Within DFT (PBE), zvyagintsevite (PbPd3) (remark: doubtful) is found to have a near-Fermi-level density of states (DOS, window half-width ≈ 0.4 eV) of 0.281 states/eV per atom.
The (11-20) surface of Al5P2As3 in R3m (8.0 Å film) was studied in DFT (PBE), where its surface energy σ equals 0.7 J/m2.
Within DFT (r2SCAN), Al8Cu2RuCo in I4/mmm (remark: doubtful: it includes the strain energy of another functional's geometry) is found to have a RuCuAl4–CoCuAl4 mixing energy (P4/mmm endmembers as reference) of 5.515 meV/atom.
B1 ZrN was studied in DFT-LDA, where its average volume per atom equals 12 Å^3/atom. In experiments on it, the volume is 11.99 Å³/atom (diffraction).
The (110) facet of CaBaSi4 in C2221 (thickness t = 19.5 Å) was studied in DFT (PBE), where its near-Fermi-level density of states (DOS, window half-width ≈ 0.2 eV) equals 0.268 states/eV per atom.
The (100) surface of SiC in C2/m (10.0 Å film) was studied in DFT (r2SCAN), where its surface energy σ equals 1.3 J/m2. Experiment gives SiC (hexagonal, P63mc) a mean surface energy of 3 J/m².
Within DFT (PBE), Ti2CSn MAX phase in P63/mmc is found to have a calculated electronic band gap of 0.0 eV.
Pb3SiGe4 in P-43m was studied in DFT (r2SCAN), where its E_f equals 0.2 eV/atom.
Within DFT (PBE), C-site N (NC) (next to 3 Mo and 3 Nb) in Mo2Nb3TiC3 in P3m1 (doped with 8.33% nitrogen) is found to have a near-Fermi-level density of states (DOS, window half-width ≈ 0.4 eV) of 0.545 states/eV per atom.
Within DFT (PBEsol), a two-dimensional crystal of InSbTe3 (remark: doubtful) is found to have an E_vac − E_VBM of 4.8 eV.
The (100) facet of Al2Mg in Cmcm (thickness t = 4.2 Å) was studied in DFT (r2SCAN) (remark: doubtful), where its near-Fermi-level density of states (DOS, window half-width ≈ 0.2 eV) equals 0.384 states/eV per atom.
Within DFT-LDA, the (111) surface of L12 MgAg3 in Pm-3m (7.1 Å film) is found to have a near-Fermi-level density of states (DOS, window half-width ≈ 0.2 eV) of 0.456 states/eV per atom.